PBE+U gives rhombohedral Mn₃CuV₄O₁₂ (manganese copper vanadium oxide) (space group #148) an energy of formation of -2.12 eV/atom.
PBEsol predicts that hexagonal Ce-Ga compound CeGa₂ (space group #191) has an energy of formation of -0.57 eV/atom. As measured, it has a formation enthalpy of -213.3 kJ/mol (high-temperature direct synthesis calorimetry).
SevenNet-l3i5 (machine-learned potential) predicts that orthorhombic tantalum pentoxide (Ta₂O₅) (space group #55) has an energy of formation of -2.77 eV/atom. Experimentally, Ta2O5 (phase not stated) has a formation enthalpy of -2100 kJ/mol, or -3.1 eV/atom (298 K).
PBEsol gives calcium carbide-II (space group #15) an energy of formation of 0.06 eV/atom. Experimentally, CaC2 (I4/mmm) has a formation enthalpy of -59.8 kJ/mol (298 K).
r2SCAN+D3(BJ) gives orthorhombic GaInAsBi (space group #25) (remark: doubtful: it includes the strain energy of another functional's geometry) an energy of formation of -0.15 eV/atom.
LDA gives monoclinic Cu₃Ga₂AlO₆ (copper gallium aluminum oxide) (space group #12) an energy of formation of -1.87 eV/atom.
rev-vdW-DF2 gives hexagonal W-Sn compound WSn₂ (space group #180) (remark: doubtful: it includes the strain energy of another functional's geometry) an energy of formation of 0.72 eV/atom.
SCAN gives monoclinic YSc₂N₃ (yttrium scandium nitride) (space group #10) (remark: doubtful: it includes the strain energy of another functional's geometry) an energy of formation of -2.10 eV/atom.